First-principles data

Task: estimate the LDA result for MnPtCu2 in P4/mmm (at 5 GPa).
Answer: element-resolved orbital moment for the most magnetic element 0.020 μ_B

Q: What does GGA-PBEsol give for orthorhombic Al₄AgCoRu₃ in Fmm2, #42 (+1.2% equibiaxial strain in (001))?
A: The net magnetization is 0.23 μB per atom.

Q: What does r²SCAN give for monoclinic TiCs₂F₂Cl₄ in C2/m, #12?
A: The formation energy per atom is -2.61 eV per atom.

Q: What does DSH give for tetragonal HfRb₄S₄ in I-42m, #121 (under 2 GPa pressure)?
A: The calculated Eg is 4.98 eV.

Task: estimate the r²SCAN result for monoclinic Y₃Ca₃As₂PS₃ in Cm, #8.
Answer: formation energy per atom -2.08 eV per atom

Q: What does r2SCAN+D3(BJ)-ATM give for cubic Cu₃LaO₄ in Pm-3n, #223 (under 12 GPa pressure)?
A: The volume is 11.0 Å³/atom.

Task: estimate the LDA result for orthorhombic CaSr₂BaS₄ in Cmmm, #65 (-2% equibiaxial strain in (001)).
Answer: calculated Eg 1.98 eV

Q: What does SevenNet-0 (machine-learned potential) give for MgZnSn2As4 in Ama2?
A: The formation energy per atom is -0.25 eV per atom.

Task: estimate the GGA-PBEsol result for scheelite-type MoBaO₄ in I4₁/a, #88 (+1.5% [100] uniaxial strain).
Answer: directional harmonic mean hole mass ⟨1/mh*⟩⁻¹ 2.980 mₑ, elastic strain energy 0.509 meV atom⁻¹ and uniaxial stress (tension positive) 0.762 GPa

Task: estimate the MN15-L result for trigonal Zn₃Mg₃Se₅Te in P3m1, #156.
Answer: directional harmonic mean hole mass ⟨1/mh*⟩⁻¹ 0.346 mₑ

Task: estimate the r²SCAN result for monoclinic SnSc₄AsTe₂ in P2/m, #10 (at the lattice parameters of Sc₄GeAsTe₂).
Answer: Debye temperature derived from elastic moduli 342.0 K

Q: What does GGA-PBEsol give for tetragonal CuIrCoTi in P4₂22, #93?
A: The net magnetization is 0.12 μB per atom.

Q: What does GGA-PBEsol give for Ta3NbW2Ag2 in Pmm2?
A: The DOS near EF (about ±0.2 eV) is 0.850 states/eV per atom.

Q: What does DSH give for rhombohedral BaGeO₃ in R-3m, #166 (at the lattice parameters of BaSiO₃)?
A: The calculated Eg is 6.34 eV.

Task: estimate the revTPSS result for PtAg2CuIn2 in P3m1.
Answer: calculated Eg 0.00 eV

Q: What does BEEF-vdW give for cubic PbFeBe₄ in F-43m, #216?
A: The DOS near EF (about ±0.2 eV) is 0.223 states/eV per atom, the polycrystalline shear modulus in the Voigt-Reuss-Hill approximation is 29.70 GPa, the Young's modulus (Voigt–Reuss–Hill average) is 82.23 GPa, the single-crystal elastic constant C11 is 220.1 GPa, the single-crystal elastic constant C12 is 67.57 GPa and the single-crystal elastic constant C44 is 13.85 GPa.

Q: What does GGA-PBEsol give for trigonal Hg₂TlRbSb₂ in P-3m1, #164?
A: The single-crystal elastic constant C44 is 11.47 GPa, the Poisson's ratio (Hill) is 0.297, the longitudinal sound velocity vl (polycrystalline) is 2.308 km s⁻¹, the vt (polycrystal) is 1.239 km s⁻¹ and the Debye temperature derived from elastic moduli is 128.4 K.

Task: estimate the PET-OMat-S (machine-learned potential) result for AgCr4MnSe8 in F-43m (-2.4% biaxial strain in the (001) plane, other dimensions held).
Answer: elastic strain energy 12.11 meV atom⁻¹ and mean in-plane stress σ∥ (positive = tensile) -3.912 GPa

Experiment gives SO2 (Aea2) a = 6.07, b = 5.94, c = 6.14 Å (143 K, diffraction, on the paper's own axes).
Task: estimate the HSE06+D3 result for orthorhombic SO₂ in Aea2, #41 (-0.8% [100] uniaxial strain) (remark: doubtful: two programs disagree under rev-vdW-DF2).
Answer: lattice constant c 6.295 Å

Q: What does r²SCAN give for rhombohedral Al₃CrCd₂O₈ in R-3m, #166 (at the lattice parameters of Zn₂CrAl₃O₈)?
A: The net magnetization is 0.21 μB per atom.

Task: estimate the GGA-PBEsol result for trigonal Bi₁₀NbTiLa₆ in P-31m, #162 (+1% biaxial strain in (0001), no Poisson relaxation) (remark: doubtful).
Answer: elastic strain energy 2.255 meV atom⁻¹

Q: What does SOGGA give for trigonal Sn₃SeTe₂ in P-3m1, #164 (P-3m1 configuration, 17% heteroatomic pairs)?
A: The E_rel (reference: P-3m1 ordering, 33% unlike pairs) is 1.342 meV atom⁻¹.

Task: estimate the WC result for cubic AlCu₃ in Pm-3m, #221 (at the lattice parameters of Ni₃Al).
Answer: DOS near EF (about ±0.2 eV) 0.280 states/eV per atom and mean Fermi velocity ⟨vF⟩ 10.80 10⁵ m/s

Q: What does r2SCAN+D3(BJ) give for rhombohedral Sb₃Te₄ in R-3m, #166 (under 3 GPa pressure)?
A: The a-axis length is 4.373 Å, the lattice constant c is 37.90 Å, the ρ_calc is 6.950 g cm⁻³, the mean nearest-neighbour (NN) spacing is 3.019 Å, the shortest Te–X distance (X in the first shell) is 2.989 Å and the longest Te–X distance (X = first-shell neighbor) is 3.138 Å.